[AM05] Ti3Zn2Si (space group P4/mmm) (remark: doubtful: it includes the strain energy of another functional's geometry): formation enthalpy = -0.37 eV/atom
[DFT-LDA] Mg3RhAg2 (space group P4/mmm): formation enthalpy = -0.35 eV/atom
[r2SCAN meta-GGA] In4NAs2Bi (space group I-4): formation enthalpy = -0.10 eV/atom
[WC] Hf2NbPt (space group Fm-3m): formation enthalpy = -0.51 eV/atom
[rVV10] Mg2SnSiP4 (space group I-4): formation enthalpy = -0.41 eV/atom
[DFT (PBEsol)] TlSiP (space group R3m): formation enthalpy = 0.19 eV/atom
[r2SCAN meta-GGA] Cs4BaSr3As2Sb2 (space group Fmm2): formation enthalpy = -0.99 eV/atom
[r2SCAN meta-GGA] Ti3Sn (space group Pm-3n): formation enthalpy = -0.32 eV/atom
[DFT (PBEsol)] HfFeS2 (space group P-31m) (remark: not the ground state): formation enthalpy = -0.90 eV/atom
[DFT (PBEsol)] SrCa2Se3 (space group P-3m1): formation enthalpy = -2.05 eV/atom
[MACE-MPA-0 (machine-learned potential)] K3BAsP (space group Cc): formation enthalpy = -0.39 eV/atom
[DFT-LDA] MgGa2SnN4 (space group I-42m): formation enthalpy = -0.67 eV/atom
[r2SCAN meta-GGA] TaV2Ru3Co3Pt3 (space group P-1): formation enthalpy = -0.30 eV/atom
[LAK] Rb2NaAlH6 (space group Fm-3m): formation enthalpy = -0.37 eV/atom
[DFT-LDA] Y2RhSi (space group Amm2): formation enthalpy = -0.88 eV/atom
[SevenNet-0 (machine-learned potential)] W3SiGe5 (space group C2): formation enthalpy = -0.06 eV/atom
[r²SCAN+D3(BJ)-ATM] LiICl2 (space group P63/mmc): formation enthalpy = -1.20 eV/atom
[DFT (PBEsol)] SrCaNH (space group R3m): formation enthalpy = -0.79 eV/atom
[HSE06 hybrid DFT] Hg2SnGeP4 (space group I-4): formation enthalpy = -0.02 eV/atom
[r2SCAN meta-GGA] Na2LiRhH6 (space group P-3m1): formation enthalpy = -0.44 eV/atom
[SCAN+rVV10] Ca2Pd3Si (space group R-3m): formation enthalpy = -0.87 eV/atom
[r²SCAN+SOC] La3ZnCd (space group Cmcm): formation enthalpy = -0.26 eV/atom
[HSE06 hybrid DFT] TaMoCN (space group R3m): formation enthalpy = -0.48 eV/atom
[DFT (PBEsol)] BaAu2SnTe4 (space group I222): formation enthalpy = -0.50 eV/atom
[DFT (PBEsol)] B2 RhAl (space group Pm-3m): formation enthalpy = -1.09 eV/atom [lab value: formation enthalpy -212.7 kJ/mol, or -1.102 eV/atom (powder, direct synthesis calorimetry)]
[MS-B86bl] Tl2CuSbS4 (space group I-42m): formation enthalpy = -0.07 eV/atom
[RPA@r²SCAN] TiMnRhGe (space group F-43m): formation enthalpy = -0.61 eV/atom
[MACE-MPA-0 (machine-learned potential)] NbFeNiSi2 (space group I-4m2): formation enthalpy = -0.47 eV/atom
[PET-MAD-S 1.6 (machine-learned potential)] Cs2AlBr5 (space group P4/mmm): formation enthalpy = -1.81 eV/atom
[SevenNet-l3i5 (machine-learned potential)] Cd2Al2O5 (space group Ima2): formation enthalpy = -2.08 eV/atom
[DFT-LDA] CrAs2 (space group Pnnm) (remark: not the ground state): formation enthalpy = -0.10 eV/atom
[PET-OMat-S+D3(BJ) (machine-learned potential)] NaHgInBr6 (space group P312): formation enthalpy = -1.11 eV/atom